First-principles data

Calculations on a substitutional In impurity at the Ga site (site 3 of 3) in Ga3AlO6 in Cm (on 1 of 9 sublattice sites) with HSE06@PBE yield a calculated width of the largest electronic gap close to EF of 4.182 eV and a calculated E_gap (HOMO-LUMO) of 4.182 eV. Experiment gives Al0.5Ga1.5O3 (alloy, monoclinic beta, C2/m) a band gap of 5.15 eV (film, XPS energy loss onset).

With HSE06+D3(BJ), we obtain for the (11-20) surface of wurtzite MgO in P63mc (9.9 Å film) a calculated electronic band gap of 4.64 eV. As measured, bulk MgO (phase not stated) has a band gap of 7.8 eV (bulk value, approximate).

Calculations on a free-standing 2D crystal of PdPtAsI in R3m (3 monolayers) with PBE+D3(BJ) yield a DOS near EF (about ±0.2 eV) of 0.424 states/eV per atom.

With DFT (PBE), we obtain for beta-elemental tin(100) surface in I4_1/amd (14.8 Å thick) a work function of 4.12 eV. When it is measured, the work function is 4.4 eV ((100) face).

Calculations on the (111) surface of LuIn3 in Pm-3m (5.2 Å film) with DFT (PBEsol) yield a surface energy of 0.89 J/m2.

With DFT (r2SCAN), we obtain for a substitutional F impurity at the O site (site 16 of 16) in Ba3SrMo4O16 in P1 (on 1 of 32 sublattice sites) an a-axis lattice constant of 5.511 angstrom, a b-axis length of 7.354 angstrom, a c of 10.86 angstrom, a mean separation between the doped site and its nearest neighbour (NN) of 2.048 angstrom and a change in average atomic volume of -0.206 %.

With DFT (r2SCAN), we obtain for a neutral missing Al atom (site 6 of 6) in Ti2TaNbAl12 in Pmmm (32-atom simulation cell) an average outward relaxation of the first-neighbor shell around the defect of -0.036 angstrom and a maximum atomic displacement in the host lattice of 0.076 angstrom.

With DFT (LDA), we obtain for a neutral P interstitial in CuAu-ordered Ga2PAs in P-4m2 (32-atom cell) a net spin magnetization integrated over the cell of 0.926 μB and a maximum spin magnetic moment on a single atom of 0.274 μB.

With DFT (PBE), we obtain for KMgZn3AsO3 in Amm2 (remark: doubtful: the cell and its end members may not have kept one structure) an excess enthalpy over a mechanical mixture of P-6m2 KZn4AsO3 and P-6m2 KMg4AsO3 of 5.840 meV atom⁻¹.

Calculations on Ga2AlPAs2(010) surface in Imm2 (4.0 Å thick) with DFT (PBE) yield a surface energy of 0.51 J/m2.

Calculations on C49-titanium disilicide(001) surface (3.6 Å thick) with PW91 (remark: doubtful: it includes the strain energy of another functional's geometry) yield a surface energy of 1.64 J/m2.

With PW91, we obtain for rock salt zirconium(IV) carbide(110) surface in Fm-3m (11.6 Å thick) a work function of 3.46 eV. Measurements on ZrC (Fm-3m) find a work function of 3.8 eV.

Calculations on a free-standing 2D crystal of InGa2Se3 with hybrid DFT (HSE06) (remark: doubtful) yield an E_vac − E_VBM of 6.32 eV.

With DFT (PBEsol), we obtain for potassium tetrafluorogallate(100) surface in I-4m2 (14.9 Å thick) a geometric slab thickness excluding atomic radii of 13.86 angstrom.

Calculations on beta-indium(II) selenide in P6_3/mmc with HSE06+D3(BJ)-ATM yield a calculated smallest valence-to-conduction band gap at the same k-point of 1.150 eV. Experimentally, InSe (P63/mmc) has a band gap of 1.34 eV (as the energy of the lowest free exciton, at 17 K, by optical absorption, on a single crystal).

Calculations on Li4AgF5 in R-3m with DFT (PBE) yield an a-axis lattice constant of 2.928 angstrom and a c of 38.77 angstrom.

Calculations on a neutral missing P atom in Cs3P2Cl9 in P-3m1 (28-atom simulation cell) with DFT (r2SCAN) yield an average outward relaxation of the first-neighbor shell around the defect of 0.208 angstrom and a maximum atomic displacement in the host lattice of 0.479 angstrom.

With DFT (PBE), we obtain for silver diphosphide(001) surface in P2_1/c (10.9 Å thick) an average nearest-neighbor distance of 2.279 angstrom, a geometric slab thickness excluding atomic radii of 9.750 angstrom and a closest atom–atom distance of 2.103 angstrom.

With DFT (PBEsol), we obtain for MgZn4Te5 in R3m a formation energy from the elements of -0.47 eV per atom.

With PET-OMAD-S+D3(BJ) (machine-learned potential), we obtain for a neutral S vacancy in Ga4Te2SeS in P3m1 (32-atom cell, from the pure elements) a formation energy of 3.31 eV.

Calculations on Ga3Al3As5P in Cm with PBE+D3(BJ) (remark: doubtful: it includes the strain energy of another functional's geometry) yield a formation energy from the elements of -0.37 eV per atom.

With PET-OMat-S+D3(BJ) (machine-learned potential), we obtain for a free-standing 2D crystal of InGa2Al3Te6 an average two-dimensional elastic modulus E2D of 52.86 N/m.

Calculations on In4AlP4As(11-20) surface in R3m (4.1 Å thick) with DFT (PBE) yield an electron affinity χ of 3.74 eV.

Calculations on a neutral missing Si atom in Hf3Si3N8 in R3 (28-atom host supercell, chemical potentials taken from the elemental phases) with DFT (r2SCAN) (remark: doubtful: it includes the strain energy of another functional's geometry) yield a formation energy of 7.94 eV.